Computed values

We ran DFT-r2SCAN on NaBi2TaO6 (R3) (R3 order with 46% unlike pairs) and found that its mean atomic volume is 14.6 Å³/atom.

When L12 TiPd3 (Pm-3m) is calculated with SCAN, the mean atomic volume is 14.6 Å³/atom. Experiment gives it a volume of 13.94 Å³/atom (diffraction).

When SnGe (P63mc) is calculated with DFT-PBEsol, the mean atomic volume is 28.5 Å³/atom.

We ran DFT-r2SCAN on Ta2W3Mo2 (R-3m, no. 166) (-2% biaxial strain in the (0001) plane) and found that its mean atomic volume is 16.0 Å³/atom.

When Cu2Ag7 (P-31m, no. 162) (at 6 GPa) is calculated with DFT-r2SCAN, the mean atomic volume is 15.3 Å³/atom.

We ran HSE06+D3 on C10H14O4Pt (P-1) (-1.6% biaxial strain in the (001) plane) and found that its mean atomic volume is 9.1 Å³/atom. Measurements on unstrained C10H14O4Pt (P-1) find a volume of 9.54 Å³/atom (200 K, diffraction).

When Ti2FeIrCo2Al2 (P-4m2, no. 115) is calculated with SevenNet-l3i5 (machine-learned potential), the mean atomic volume is 12.9 Å³/atom.

We ran SCAN+rVV10 on Nb2CrMn (Fm-3m, no. 225) and found that its mean atomic volume is 14.3 Å³/atom.

We ran DFT-r2SCAN on Sc2Hf2Pd9Pt3 (I4/mmm, no. 139) and found that its mean atomic volume is 15.8 Å³/atom.

We ran DFT-PBEsol on ordered Ta0.5Nb0.5N (P-3m1, no. 164) (+0.75% biaxial strain in the (11-20) plane) and found that its mean atomic volume is 10.7 Å³/atom.

When AuAlS2 (R3m, no. 160) is calculated with LAK, the mean atomic volume is 19.1 Å³/atom.

When PbHgS2 (P3m1, no. 156) (at 2 GPa) is calculated with DFT-r2SCAN, the mean atomic volume is 29.1 Å³/atom.

We ran PET-OMAD-S (machine-learned potential) on HfScCu2Si2 (P21/m) and found that its mean atomic volume is 15.0 Å³/atom.

When HfZrCuNiSn4 (Pmm2) is calculated with DFT-PBEsol, the mean atomic volume is 19.2 Å³/atom.

When TaNiSi (Pnma, no. 62) is calculated with DFT-r2SCAN, the mean atomic volume is 13.3 Å³/atom.

When Ti6Al3C2N (P6322, no. 182) is calculated with PET-OMat-S (machine-learned potential), the mean atomic volume is 13.7 Å³/atom.